- Sr3CaIrO6 (R-3c), P substituting for O, 1 in 24: HISS calculated maximum gap around the Fermi energy 2.020 eV, calculated energy separation between the highest filled and lowest empty states 1.772 eV, total spin magnetic moment of the cell 3 μ_B, maximum local spin moment 0.625 μ_B
- RbAuZnS2 (Cmme), neutral Au-on-S antisite, 30-atom cell: HSE06 hybrid DFT calculated maximum gap around the Fermi energy 1.391 eV, calculated energy separation between the highest filled and lowest empty states 0.000 eV
- 3R-CuInO2, Se atom occupying an In lattice site (SeIn), substituted fraction x = 1/7: BEEF-vdW calculated maximum gap around the Fermi energy 0.805 eV, calculated energy separation between the highest filled and lowest empty states 0.000 eV
- Bi4As2S3 (No. 164), Ge atom occupying an As lattice site (GeAs), substituted fraction x = 1/8: SG4 calculated maximum gap around the Fermi energy 0.354 eV, calculated energy separation between the highest filled and lowest empty states 0.000 eV
- orthorhombic MgSiN2, Pd atom occupying a Si lattice site (PdSi), substituted fraction x = 1/8: mBJ calculated maximum gap around the Fermi energy 2.570 eV, calculated energy separation between the highest filled and lowest empty states 0.835 eV [measured: undoped MgSiN2 (wurtzite-type superstructure, orthorhombic, Pna21): band gap = 5.6 eV (powder, X-ray absorption and emission spectroscopy)]
- YSc4In3N8 (No. 12), P atom occupying a N lattice site (PN) (next to 2 In, 2 Sc and 2 Y), substituted fraction x = 1/16: HSE06 hybrid DFT (remark: doubtful: the cell isn't fully relaxed) calculated maximum gap around the Fermi energy 1.326 eV, calculated energy separation between the highest filled and lowest empty states 1.326 eV
- BeP2 (C2/c), Li substituting for P (site 4 of 5), 1 in 32: vdW-DF3-opt1 calculated maximum gap around the Fermi energy 0.382 eV, calculated energy separation between the highest filled and lowest empty states 0.382 eV
- Rb4SeTe (R-3m): evGW0@r2SCAN calculated maximum gap around the Fermi energy 3.406 eV, calculated energy separation between the highest filled and lowest empty states 3.406 eV